BeHg2Zn2Se5 in I-4m2
functional: mBEEF
volume: 24.2 Å³ per atom

CuAgCdSiSe2Te2 in P1
functional: MACE-MPA-0 (machine-learned potential)
volume: 27.7 Å³ per atom

Ca8Pd3Au in P422
functional: r2SCAN
volume: 28.1 Å³ per atom

NiAs-type MgSe in P6_3/mmc
functional: PET-MAD-S 1.6 (machine-learned potential)
volume: 20.5 Å³ per atom

CrGeF6 in R-3
functional: r2SCAN
volume: 12.6 Å³ per atom

chalcopyrite CuInS2, under 4.5 GPa pressure
functional: PBEsol
volume: 19.7 Å³ per atom
measured: CuInS2 (I-42d) at ambient pressure: volume = 21.20 Å³/atom (diffraction)

CsLiCdSe2 in I-4m2
functional: WC
volume: 27.7 Å³ per atom

LaAlGa2O6 in R-3
functional: r2SCAN
volume: 12.4 Å³ per atom

SeTe2 in P1
functional: rVV10
volume: 32.5 Å³ per atom

α-Ge3N4, under uniaxial strain of +2.4% in the [11-20] direction
functional: MACE-MPA-0+D3(BJ) (machine-learned potential)
volume: 12.7 Å³ per atom

Ni2ScGe2 in I4/mmm
functional: HSE06
volume: 14.9 Å³ per atom

HRhS2 in Pmn2_1
functional: rVV10
volume: 16.3 Å³ per atom

KLi2LaP2 in P-3m1
functional: SCAN
volume: 23.1 Å³ per atom

Hf4RhGa in P4/mmm
functional: HSE06
volume: 19.3 Å³ per atom

CaZn7O8 in P3m1, +0.75% isotropic strain within the (10-10) plane
functional: rigid-ion Morse (force field)
volume: 12.4 Å³ per atom

MgZn2CdTe4 in Pm
functional: PBEsol
volume: 30.7 Å³ per atom

NaMnSb in P4/nmm, under uniaxial strain of -1% in the [100] direction
functional: HSE06
volume: 27.0 Å³ per atom

Sc2PBi in P63/mmc, +1.5% biaxial strain in the (11-20) plane
functional: r2SCAN+SOC
volume: 22.9 Å³ per atom

Cu2TeBr6 in R-3, under uniaxial strain of +1.2% in the [1-100] direction
functional: rev-vdW-DF2
volume: 28.7 Å³ per atom

NaLi3B2F10 in C2/m, +1% isotropic strain within the (001) plane
functional: HISS
volume: 11.1 Å³ per atom

LiTiPdIn in F-43m
functional: AM05
volume: 15.6 Å³ per atom

CdIn2PbO6 in R-3
functional: r2SCAN
volume: 14.2 Å³ per atom

Mg2LaAs2 in P-3m1
functional: PET-OMAD-S (machine-learned potential)
volume: 23.7 Å³ per atom

γ-GaSe in R3m, +2% uniaxial strain along [1-100]
functional: LDA
volume: 23.6 Å³ per atom
measured: unstrained GaSe (P63/mmc): volume = 24.24 Å³/atom (diffraction)

3R-NbS2 in R3m
functional: r2SCAN+D3(BJ)
volume: 19.4 Å³ per atom

Ca3Sc2O6 in I4/mmm
functional: r2SCAN+D3(BJ)
volume: 13.5 Å³ per atom

L12 TiPd3, under uniaxial strain of -3% in the [111] direction
functional: LAK
volume: 15.5 Å³ per atom
measured: unstrained TiPd3 (Pm-3m): volume = 13.94 Å³/atom (diffraction)

Ba2Au3Ga in Pmm2
functional: r2SCAN
volume: 28.2 Å³ per atom

Sc2InGaN4 in P2/m
functional: PBEsol
volume: 11.1 Å³ per atom

BaSn2I6 in R-3m
functional: r2SCAN+rVV10
volume: 44.0 Å³ per atom

YPtAs in P6_3mc
functional: TPSS
volume: 20.2 Å³ per atom

Au2AgZn in P4mm
functional: r2SCAN+SOC
volume: 16.4 Å³ per atom